Calculated properties

Dy$_2$VAu$_2$ (No. 127); PBE; formation energy per atom -0.42 eV atom⁻¹
titanium(III) nitride (No. 194); PBEsol; volume 9.6 Å³ per atom [observed: TiN (Fm-3m): volume = 9.49 Å³/atom (diffraction)]
Lu$_4$AlNbO$_{10}$ (No. 9), biaxially strained by -3.6% in the (100) plane; PBE; mass per unit volume 7.389 g cm⁻³; mean nearest-neighbour distance 1.947 Å; shortest center-to-vertex distance in the Nb coordination polyhedron 1.838 Å; maximum distance from Nb to its first-shell neighbors 1.936 Å; out-of-plane strain normal to (100) 2.475 %
wurtzite MgSe (P63mc), +3% biaxial strain in the (11-20) plane; HSE03; theoretical minimum direct band gap 3.164 eV [observed: unstrained MgSe (zincblende, F-43m): band gap = 4.0 eV]
LaScO3 (P3m1); WC; m$_h$* (harmonic average over directions) 1.964 m_0
barium lithium fluoride (No. 221), under +4.5% shear between [110] and [001]; MACE-MPA-0+D3(BJ) (machine-learned potential); frequency of the lowest Γ-point optical mode (negative values denote imaginary frequencies) 113.8 1/cm
FeCo3S8 (R-3), +2% biaxial strain in the (0001) plane; HSEsol; largest on-site spin moment 1.056 μB
In$_2$NP (No. 156); PBE; volume 20.9 Å³ per atom